First-principles data

With PBEsol, we obtain for orthorhombic Cs1 Mg1 Se3 Y1 (Cmcm) a harmonic mean of the directional hole effective masses of 0.631 m_e, a G_VRH of 15.29 GPa, a Young's modulus (Voigt–Reuss–Hill average) of 37.89 GPa, a frequency of the highest optical mode at Γ in the computed cell of 337.9 1/cm, a Poisson's ratio (Voigt–Reuss–Hill average) of 0.239 and a longitudinal sound speed in the polycrystalline material of 3.191 km s⁻¹.

Calculations on HfTi2S3Se2Te (Cm) with r2SCAN+SOC (remark: doubtful: it includes the strain energy of another functional's geometry) yield an enthalpy of formation of -1.42 eV per atom.

In experiments on unstrained SnS2 (CdI2 type (C6), P-3m1), the smallest direct gap is 2.88 eV (direct transition, optical absorption). Calculations on cubic stannic sulfide (SnS2) (Fd-3m) ([001] axis strained uniaxially by -2.4%) with r2SCAN yield a calculated lowest direct band-gap energy E_dir of 1.441 eV.

Calculations on trigonal Ca1 F6 Sn1 (P312) with HSE06 yield a calculated electronic band gap of 8.02 eV.

With r2SCAN, we obtain for cubic Sc1 Ta2 (Fd-3m) a calculated electronic band gap of 0.00 eV.

Calculations on cubic Al1 Fe4 Ge3 (Im-3m) with HSE06 yield a K0 of 229 GPa.

With r2SCAN, we obtain for orthorhombic C1 N2 Nb2 V1 (Amm2) a V/N of 10.3 Å3/atom.

Measurements on BP (F-43m) at ambient pressure find a volume of 11.68 Å³/atom (diffraction). Calculations on BP (P63/mmc) (at 2 GPa) with GFN1-xTB (tight binding) (remark: doubtful: it relaxed to a cell whose proportions differ from the given one's by over 8%) yield a V/N of 10.5 Å3/atom.

With CAM-B3LYP, we obtain for hexagonal Ga1 Ge1 Na1 (P63/mmc) a calculated electronic band gap of 2.86 eV.

With MACE-MPA-0 (machine-learned potential), we obtain for Fe2Co (I4/mmm) (at 4 GPa) a V/N of 11.5 Å3/atom.

With TM, we obtain for orthorhombic Al1 Ca1 Ga1 S4 (Cmcm) (remark: doubtful: the cell isn't fully relaxed) a conduction-band effective mass of 0.49 m_e.

In experiments on unstrained Sb (amorphous), the band gap is 0.1 eV. With HSE06, we obtain for A7 elemental antimony (+1% (11-20) biaxial strain) a calculated electronic band gap of 0.00 eV.